Calculated properties

* Cd3Zn3TeS3Se2 (space group Cm): revM06 calculated E_gap 3.1 eV
* AlSF (space group P21/m, No. 11): MS1 calculated E_gap 4.8 eV
* Nb3Ir2 (space group P4/mmm): SOGGA11 calculated E_gap 0.0 eV; vs measured: Nb0.6Ir0.4 (alloy): band gap = 0 eV (a metal, no gap)
* PbLa2O4 (space group Fd-3m, No. 227): DD-RSH-CAM calculated E_gap 4.5 eV
* CoAuCuBi3 (space group P-3m1, No. 164), 6 GPa: r²SCAN calculated E_gap 0.0 eV
* W5TiNi2 (space group P-4m2, No. 115): LDA calculated E_gap 0.0 eV
* ordered Ta0.5Nb0.5MnNi2 (space group P4/mmm, No. 123), +1% uniaxial deformation along [001]: GGA-PBEsol calculated E_gap 0.0 eV
* MgBeSnPbP4 (space group Aem2, No. 39): r2SCANh calculated E_gap 1.0 eV
* Ruddlesden-Popper Sr2TiO4, under +4.5% shear between [110] and [001]: DSH calculated E_gap 4.7 eV; vs measured: unstrained Sr2TiO4 (I4/mmm): band gap = 3.5 eV (powder, UV-Vis against BaSO4)
* V2S5 (space group P21/m, No. 11): r2SCAN+D3(BJ) calculated E_gap 0.0 eV
* Ti7CoCu8 (space group Pmm2, No. 25), -3% uniaxial deformation along [001]: WC calculated E_gap 0.0 eV
* COS (space group R3m), +2% biaxial strain in the (10-10) plane, other dimensions held: LDA calculated E_gap 4.3 eV
* C10H18 (space group P21/c, No. 14), 1.5 GPa: SCC-DFTB+LJ (tight binding) calculated E_gap 11.8 eV
* Cr3SiP (space group Cmcm, No. 63): r²SCAN calculated E_gap 0.0 eV
* Fe3N8 (space group R-3m), spins 120° order: r²SCAN calculated E_gap 0.0 eV
* Sn3SeTe2 (space group P-3m1), +0.5% uniaxial strain along [0001]: r²SCAN calculated E_gap 0.0 eV
* SnW3Se5Te3 (space group P3m1), on the lattice of VW3Se5Te3: TM calculated E_gap 0.0 eV
* Sr2RuZrO6 (space group P4/mmm, No. 123): GGA-PBEsol calculated E_gap 0.0 eV
* Pt3AgAu (space group Cm), Cm order: LDA calculated E_gap 0.0 eV
* C6H14N4O4Te2 (space group P-1, No. 2): GGA-PBEsol calculated E_gap 1.6 eV
* Sc6FeSe2 (space group P-62m, No. 189): LDA calculated E_gap 0.0 eV
* MnCoZn4 (space group Immm, No. 71): r²SCAN calculated E_gap 0.0 eV
* Au3Zn (space group Immm, No. 71): WC calculated E_gap 0.0 eV
* CrNi2AuN (space group P4/mmm, No. 123): MVS (remark: not the ground state) calculated E_gap 0.0 eV